Fe2InPd5 (space group P4/mmm, #123) was studied in DFT (r2SCAN), where its largest atomic moment equals 3.39 μB, its magnetisation equals 0.75 T, its size of the spin polarisation at Fermi level equals 49 % and its lead of parallel spins over the best other order equals 6 meV per magnetic atom. TiFeP (space group Pnma) was studied in DFT (PBE), where its net moment equals 0.00 μB/atom. Within DFT (r2SCAN), NbSi (space group Cmcm, #63) is found to have an energy of formation of -0.61 eV/atom. lithium zirconium nitride (space group P-3m1, #164) was studied in r²SCAN, quasi-harmonic to first order, where its mean linear thermal expansion at 300 K by r2SCAN equals 12.1 10⁻⁶/K, its mean linear thermal expansion from 300 to 1000 K by r2SCAN equals 14.7 10⁻⁶/K, its mean Grüneisen parameter at 300 K by r2SCAN equals 1.62, its thermal pressure coefficient at 300 K by r2SCAN equals 4.71 MPa/K, its thermal expansion along a at 300 K by r2SCAN equals 10.6 10⁻⁶/K and its thermal expansion along b at 300 K by r2SCAN equals 10.6 10⁻⁶/K. O6Si2Ti (space group P4_32_12, #96) was studied in r²SCAN+rVV10, where its density equals 2.43 g/cm³, its energy above competing phases equals 99 meV/atom and its cohesive energy equals 6.58 eV/atom. AgBaCuGeSe4 (space group I-4, #82) was studied in hybrid DFT (HSE06), where its calculated band gap equals 1.23 eV. Within hybrid DFT (HSE06), H6IrLiSr (space group F-43m, #216) is found to have a calculated least direct gap of 4.77 eV. BeLiSb (space group P6_3mc, #186) was studied in DFT (PBEsol), where its volume equals 16.5 Å³/atom. Experimentally, it has a volume of 16.78 Å³/atom (diffraction).